formula  symmetry  system  theory  remark  result  experimental value
TiTa2C3  Immm  -  r2SCAN  -  frequency of the lowest Γ-point optical mode (negative values denote imaginary frequencies) 136.6 1/cm  -
LaMo2B2N  I4/mmm  -  PET-OMAD-S (machine-learned potential)  without LO-TO splitting  highest optical phonon frequency at Γ 1231 1/cm  -
3R-TaS$_2$  R3m  ε$_{biax}$ = +1% in the (0001) plane  HSEsol  -  DOS within ~0.2 eV of E$_F$ 0.632 states/eV per atom; average Fermi velocity 3.241 10⁵ m/s  -
calcium zinc tungsten oxide (CaZn$_2$WO$_6$)  R3  -  PBEsol  -  direction-averaged optical dielectric constant 4.976; isotropically averaged refractive index n(λ → ∞) 2.231; birefringence Δn (n$_e$ − n$_o$) -0.044  -
cobalt boride (CoB)  Cmcm  -  r2SCAN  -  volume per atom 7.6 Å³ per atom  CoB (Pnma): volume 7.86 Å³/atom (diffraction)
SrBaNH  R3m  -  PBEsol+D3(BJ)  -  formation energy from the elements -0.71 eV atom⁻¹  -
scheelite-type ScVO4  I41/a  -1.5% biaxial strain in the (001) plane  PBEsol+U  -  volume per atom 10.2 Å³ per atom  unstrained ScVO4 (I41/amd): volume 11.79 Å³/atom (296 K, diffraction)
intermetallic Ca$_2$Rh$_3$Ni  R$\bar{3}$m  +2% strain along the [1$\bar{1}$00] axis, no transverse cell relaxation  WC  -  DOS within ~0.2 eV of E$_F$ 0.936 states/eV per atom  -
Cd1 Se3 Te1 Zn3  Pmm2  -1.2% axial strain in the [010] direction  PBEsol  -  frequency of the lowest Γ-point optical mode (negative values denote imaginary frequencies) 43.71 1/cm  -
intermetallic Fe$_2$RuIn$_3$  P4/mmm  -  PBEsol  -  v$_t$ (polycrystal) 2.194 km/s; elastic-constant Debye temperature T$_D$ 292.3 K  -
C5 Mo2 Si2 Ti1  P3m1  -  PBEsol  -  frequency of the lowest Γ-point optical mode (negative values denote imaginary frequencies) 59.55 1/cm  -
intermetallic CaCdYZn  P4mm  -  r2SCAN  -  room-temperature resistivity 28.1 uOhm cm  -
Mg2 S3 Te1 Zn2  Amm2  -1.2% axial strain in the [010] direction  r2SCAN  -  longest Zn bond length in the first coordination shell 2.580 angstrom; mean transverse strain ε$_{trans}$ 0.376 %  -
strontium iridium aluminum silicide (Sr$_2$Ir$_2$AlSi)  P4mm  ε$_{biax}$ = -1.5% in the (001) plane  TM  -  computed bandgap energy 0.00 eV  -
zirconium selenide (Zr$_2$Se)  P6$_3$/mmc  -  optPBE-vdW  -  DOS within ~0.2 eV of E$_F$ 0.526 states/eV per atom  -
calcium magnesium selenide (Ca$_2$MgSe$_3$)  Cc  -  r2SCAN  doubtful  reciprocal of the direction-averaged inverse hole effective mass 5.795 mₑ  -